Al2GaNP2 (I-4m2), same cell size and shape as InAl2NP2 by HSE06 -> calculated electronic band gap 1.0 eV
Mg3S2Se (I-4m2) by PBE -> calculated electronic band gap 2.6 eV
SnPb2ZnO5 (P3m1), -1.6% (0001) biaxial strain by rev-vdW-DF2 -> calculated electronic band gap 0.0 eV
Al2GaSb3 (P3m1), uniaxially strained by +2.4% along [0001] by HSE06@PBE -> calculated electronic band gap 0.9 eV
SiRu (R-3m) by LDA -> calculated electronic band gap 0.0 eV [experiment: SiRu (P213): band gap = 0.31 eV (activated resistivity)]
GeBi2Se4, nanosheet by HSE06 -> calculated electronic band gap 0.3 eV
Hf2CaBaO6 (P4/mmm), same cell size and shape as BaSrHf2O6 by PBEsol -> calculated electronic band gap 3.5 eV
Hf2SnSe6 (Immm), at 4 GPa by r²SCAN -> calculated electronic band gap 0.0 eV
CuZr3 (Pm-3m), uniaxially strained by -1% along [111] by r²SCAN -> calculated electronic band gap 0.0 eV
SnMg5O6 (Cm) by HSE06@PBE -> calculated electronic band gap 2.7 eV
EuGe2-type CaSi2, -1.5% (11-20) biaxial strain by WC -> calculated electronic band gap 0.0 eV [experiment: unstrained CaSi2 (Cc type, tetragonal): band gap = 0 eV (a metal, no gap)]
Sr5Sb3O12 (P-1), uniaxially strained by +1.6% along [010] by PBE -> calculated electronic band gap 0.0 eV
GaInScN3 (Imm2) by B3LYP -> calculated electronic band gap 2.7 eV
chalcopyrite InLiTe2 (I-42d) by GW (G₀W₀@PBE) -> calculated electronic band gap 2.3 eV [experiment: band gap = 1.5 eV (tetragonal, direct)]
AlIn2N3 (Cm) by revPBE -> calculated electronic band gap 0.7 eV
NaFeSn2O6 (C2/c), spins ferromagnetic by HSE06 -> calculated electronic band gap 3.4 eV
cubic TiPbO3 (Pm-3m), starting symmetry: Pmmm by SCAN -> calculated electronic band gap 2.0 eV
NaCl-type CdTe, (001) biaxial strain, ε∥ = -4.5%, ε⊥ = 0 by r²SCAN -> calculated electronic band gap 0.0 eV [experiment: unstrained CdTe (F-43m): band gap = 1.45 eV (bulk)]
Nb3Hf3C4 (P3m1), external pressure of 7.5 GPa by MS2 -> calculated electronic band gap 0.0 eV
CSiO4 (I4_1md), +2.4% strain along [110], no Poisson relaxation by HSE06@PBE -> calculated electronic band gap 6.7 eV
Nb3AlC2 (P63/mmc) by RPBE -> calculated electronic band gap 0.0 eV
LuTaO4 (P-4m2), at 4.5 GPa by HSE06@PBE -> calculated electronic band gap 4.5 eV
TiNbSiGe (Pmm2) by PBEsol -> calculated electronic band gap 0.0 eV
CaBe2N2 (P-3m1) by GW (G₀W₀@LDA) -> calculated electronic band gap 3.6 eV